NbSiC2 (R3m) | SCAN (remark: doubtful: it includes the strain energy of another functional's geometry) | formation energy from the elements 0.06 eV atom⁻¹
NbSe2, 2D form, +1.5% in-plane biaxial strain | r2SCAN | mean density of states in a window of roughly ±0.2 eV centred on EF 0.941 states/eV per atom | strain energy 5.939 meV per atom | mean normal membrane stress (tension positive) 1.822 N/m
NaBaNbBiO6 (F-43m) | PBEsol | mean atomic volume 14.6 Å³/atom
Ge3Hf3N8 (Pm) | HSE06@PBE | calculated Eg^dir 2.358 eV
KBiHf2O6 (Pmm2), at 10 gigapascals | PBEsol | a 3.996 Å | unit-cell edge length b 8.135 Å | length of lattice vector c 4.082 Å | ρ 8.774 g/cm^3 | mean nearest-neighbour distance 2.112 Å | shortest center-to-vertex distance in the K coordination polyhedron 2.790 Å
MgCu3O4 (P3m1) | PBEsol | mean atomic volume 11.3 Å³/atom
LiCaP (P-62m), -1% biaxial strain in the (0001) plane | PBEsol | mean atomic volume 18.6 Å³/atom
B1 CsI | r2SCAN | mean atomic volume 59.2 Å³/atom; vs measured: CsI (Pm-3m): volume = 47.62 Å³/atom (diffraction)
Mo2STe3 (P3m1), -1% biaxial strain in the (0001) plane | rev-vdW-DF2 | mean atomic volume 22.9 Å³/atom
rock-salt ZrN (Fm-3m), +3% biaxial strain in the (001) plane, other dimensions held | PET-MAD-S 1.6 (machine-learned potential) | strain energy 34.86 meV per atom | half-trace of the in-plane stress tensor (compression negative) 14.52 GPa
alpha-Ga2O3 (R-3c) | r2SCAN+D3(BJ) (remark: doubtful: it includes the strain energy of another functional's geometry) | ΔE relative to C2/m -36.17 meV per atom
B2 OsSi | PBEsol | mean atomic volume 12.7 Å³/atom; vs measured: OsSi (P213): volume = 13.22 Å³/atom (diffraction)